First-principles data

Experiment gives Si3N4 (P63/m) a volume of 10.40 Å³/atom (295 K, diffraction). Calculations on willemite-II Si3N4 with PET-MAD-S 1.6 (machine-learned potential) yield a volume per atom of 9.6 Å3/atom. Calculations on Sr2PtO2S2 in Imm2 (pressurized to 3 GPa) with PBE (remark: doubtful) yield an average DOS within approximately ±0.2 eV of the Fermi level of 0.115 states/eV per atom. With PBE+U, we obtain for CaCo3Ti4O12 in Im-3 a volume per atom of 10.5 Å3/atom. With PBEsol, we obtain for PbCdSn2S4 in C2/m (-2.25% biaxial strain parallel to (100)) a maximum distance from Cd to its first-shell neighbors of 2.774 Å and a (100) out-of-plane strain of 2.672 %. With r²SCAN, we obtain for Ni2Ga2O5 in P6_3/mmc a net magnetization of 0.45 Bohr magnetons per atom. With PBE, we obtain for Ca3BAsO3 in P6_3/mmc a lowest Γ-point phonon frequency excluding acoustic modes (imaginary reported as negative) of 76.86 cm⁻¹. With PBEsol, we obtain for ScH3O3 in P6_3 (in the unit cell of YH3O3) (remark: without LO-TO splitting) a highest optical phonon frequency at Γ of 3460 cm⁻¹. Calculations on a sheet of NbMoS4 (+2% equibiaxial in-plane strain) with MS2 yield a work function of 6.21 eV. Calculations on W3MoTe8 in P-6m2 (ε_[11-20] = -2.4%, uniaxial) with rev-vdW-DF2 yield a hole effective mass m_h* harmonically averaged over directions of 0.534 m_e, an energy relative to the unstrained structure of 6.258 meV per atom and a uniaxial stress (tension positive) of -3.342 GPa. Calculations on P2Se3 in P2_1/c (+2.4% uniaxial deformation along [100], cell otherwise fixed) with PBE+D3(BJ) yield a mean NN distance of 2.304 Å, a minimum first-shell coordination distance d_min of P of 2.294 Å and a maximum distance from P to its first-shell neighbors of 2.354 Å. With vdW-DF-cx, we obtain for Cs2NaLaCl6 in P4/mmm (P4/mmm ordering, 33% unlike pairs) an energy relative to the Fm-3m ordering of 66.93 meV per atom. Calculations on NiAgSn8 in C222 with PBEsol yield a ΔE_f of -0.10 eV atom⁻¹. With PBE, we obtain for Ba2SbTaO6 in R-3 a calculated electronic band gap of 1.86 eV. Calculations on MoReS3Se in P-6m2 (+2% biaxial strain parallel to (0001)) with WC yield an average DOS within approximately ±0.4 eV of the Fermi level of 0.464 states/eV per atom. Calculations on ilmenite CdSnO3 in R-3 (-1.5% uniaxial strain along [0001]) with PET-OMat-S (machine-learned potential) yield an energy relative to the unstrained structure of 1.092 meV per atom and a uniaxial stress (tension positive) of -1.719 GPa. With PBE, we obtain for 2H-ScCuO2 in P63/mmc (+1.6% biaxial strain in the (0001) plane) a (0001) out-of-plane strain of -0.856 %. Calculations on Mn3Se2 in P4mm with MACE-MPA-0 (machine-learned potential) yield a volume per atom of 17.0 Å3/atom. With WC, we obtain for B2 CoAl in Pm-3m (remark: without LO-TO splitting) a highest optical phonon frequency at Γ of 339 cm⁻¹. When CsSbF6 (R-3) is measured, the volume is 18.62 Å³/atom (diffraction). With PET-OMAD-S (machine-learned potential), we obtain for CsSbF6 in R-3 a volume per atom of 18.9 Å3/atom. With rev-vdW-DF2, we obtain for GeBi2Sb2I2 in R-3m (-2.4% biaxial strain in the (0001) plane) (remark: doubtful: the gap is so narrow that the bands may be inverted) a hole effective mass m_h* harmonically averaged over directions of 0.054 m_e. Calculations on PbCdSe2 in I4/mcm with GLLB-SC yield a m_e* of 0.27 m_e. Calculations on GaAl2N3 in C222 (at 7.5 GPa) with PBEsol yield a hole effective mass m_h* harmonically averaged over directions of 0.629 m_e. With PBE+rVV10L, we obtain for Ge2CO6 in C2 a hole effective mass m_h* harmonically averaged over directions of 3.711 m_e. Calculations on In4Te2SeS in P3m1 (P3m1 ordering, 25% unlike pairs) with HSE06@PBE yield a calculated electronic band gap of 0.32 eV.